## Ag<sub>2</sub>Rh<sub>3</sub>Zn (space group P4/mmm)
WC results
density of states within about 0.2 eV of the Fermi level: 1.475 states/eV per atom
spin polarisation near the Fermi level: -10.92 %
largest spin moment on one atom: 0.412 μB

## Bi<sub>2</sub>O<sub>2</sub>Se (space group I4/mmm), at p = 10 GPa
DFT (PBEsol) results
remark: doubtful: two programs disagree under PBEsol
mean lattice thermal conductivity at 300 K: 7.426 W/(m K)
lattice thermal conductivity across the c axis at 300 K: 8.873 W/(m K)
lattice thermal conductivity along the c axis at 300 K: 4.531 W/(m K)
mean lattice thermal conductivity at 300 K with a single isotope of each element: 7.565 W/(m K)
experiment: Bi2O2Se (I4/mmm) at ambient pressure: thermal conductivity 1 W/(m K) (polycrystal, 295 K, measured total); Bi2O2Se (I4/mmm) at ambient pressure: thermal conductivity 1.74 W/(m K) (single crystal, in the basal plane, 300 K, frequency-domain thermoreflectance), thermal conductivity 0.92 W/(m K) (single crystal, along c, 300 K, frequency-domain thermoreflectance)